LDA gives Cs2MgIBr3 (Immm) (at 1.5 gigapascals) a calculated smallest direct gap of 3.542 eV.

r2SCAN predicts that In2GaB2N5 (Cm) has a calculated smallest direct gap of 1.401 eV.

LDA (VWN) predicts that Sn2PtS6 (tin platinum sulfide) (P-3m1) has a calculated smallest direct gap of 1.514 eV.

GW (G0W0@r²SCAN) gives LaY2O4I (P4/mmm) (on the lattice of LaBi2O4I) a calculated smallest direct gap of 3.454 eV.

r2SCAN predicts that Cd4Hf3SnO12 (P-1) (-1.5% uniaxial strain along [001]) has a calculated smallest direct gap of 2.802 eV.

Experiment gives Y2SiO5 (C2/c) an optical gap of 6.69 eV (8 K). HSE06 predicts that Y2SiO5 (Pnma) has a calculated smallest direct gap of 6.192 eV and a median energy of the optical transitions of 11.73 eV.

evGW@r²SCAN gives Cs3RhH6 (Fm-3m) a calculated smallest direct gap of 5.137 eV.

GW (G0W0@HSE06) predicts that ZrPt2Se6 (zirconium platinum selenide) (C2/m) has a calculated smallest direct gap of 1.341 eV.

HSE06 gives Be2SSe (I-42d) (-1% biaxial strain in the (100) plane) a calculated smallest direct gap of 3.586 eV, a hole mass (harmonic mean over directions) of 0.465 m_e, an energy relative to the unstrained cell of 1.711 meV/atom and a mean in-plane stress, positive in tension of -1.713 GPa.

HSE06+D3(BJ) predicts that PtS2Cl6 (P-1) (at 1 gigapascals) has a calculated smallest direct gap of 3.093 eV.

Measurements on Cs2NaInCl6 (Fm-3m) find an optical gap of 4.9 eV (powder, UV-vis absorption). r²SCANh predicts that elpasolite Cs2NaInCl6 has a calculated smallest direct gap of 4.535 eV.

PBEsol predicts that MgIn2HfO6 (R-3) (-1.5% uniaxial strain along [1-100]) has a calculated smallest direct gap of 2.625 eV.